Task: estimate the rev-vdW-DF2 result for ordered InTe₀.₅Se₀.₅ (space group C2/m).
Answer: mean electron mass 0.13 m_e

Q: What does SCAN give for the (110) surface of rock-salt yttrium nitride (space group Fm3̄m) (6.9 Å thick)?
A: The electron affinity is 1.74 eV.

Task: estimate the PBEsol result for ordered Ga₀.₇₅Al₀.₂₅As (space group Pm).
Answer: lattice constant a 6.913 Å, lattice constant b 3.999 Å, lattice constant c 13.16 Å, density 4.893 g/cm³, mean distance to the nearest neighbour 2.450 Å and β of the conventional cell 90.00 °

Task: estimate the LDA result for Pb substituting for Ga in wurtzite GaAs (space group P63mc) (1 in 24) (remark: doubtful).
Answer: net spin moment of the cell 0.221 μB and largest spin moment on one atom 0.036 μB

Task: estimate the PBEsol result for the (110) surface of tetragonal tungsten disilicide (4.6 Å thick).
Answer: density of states within about 0.2 eV of the Fermi level 0.785 states/eV per atom

Q: What does PBE give for Pb₃Si₅ (space group R3m)?
A: The energy of formation is 0.38 eV/atom.

Q: What does r2SCAN give for the (100) surface of In3Ga2As5 (space group Imm2) (6.3 Å film)?
A: The surface energy is 0.65 J/m2.

Task: estimate the r2SCAN result for a fluorine atom occupying a nitrogen lattice site (F_{N}) in rock-salt hafnium nitride (sublattice concentration 1/16).
Answer: density of states within about 0.4 eV of the Fermi level 0.295 states/eV per atom

Q: What does r2SCAN+rVV10 give for a two-dimensional crystal of TaS₂ (tantalum disulfide) (space group R3̄m) (1L)?
A: The work function is 5.12 eV.
Measurements on TaS2 (P63/mmc) find a work function of 5.6 eV.

Task: estimate the PBEsol result for a neutral aluminum interstitial (Alᵢ) in ordered Ga₀.₅Al₀.₅N (space group Cm) (36-atom host supercell).
Answer: calculated widest gap near the Fermi level 1.824 eV and calculated gap between filled and empty levels 0.000 eV

Q: What does HSEsol give for Sb substituting for Te (site 2 of 2) in a sheet of Ge4Te3Se (16.7% Sb) (remark: doubtful)?
A: The work function is 4.52 eV.

Q: What does PET-OMAD-S (machine-learned potential) give for HfSnGeSi₃N₈ (space group Pm)?
A: The elastic Debye temperature is 432.5 K.

Q: What does PBEsol give for GdYN2 (space group P4/mmm)?
A: The density of states within about 0.2 eV of the Fermi level is 0.040 states/eV per atom, the spin polarisation near the Fermi level is 62.49 % and the largest spin moment on one atom is 6.786 μB.

Q: What does AM05 give for BaAgCuO₂ (space group C2/c)?
A: The hole mass (harmonic mean over directions) is 0.877 m_e.

Q: What does PBEsol give for MgZn₅O₆ (space group P31m)?
A: The lowest optical phonon at the zone centre (negative if imaginary) is 95.15 cm⁻¹.

Task: estimate the MACE-MPA-0 (machine-learned potential) result for a neutral O vacancy (site 4 of 4) in HfSn3O8 (space group P2/m) (24-atom cell, from the pure elements).
Answer: defect formation energy 4.50 eV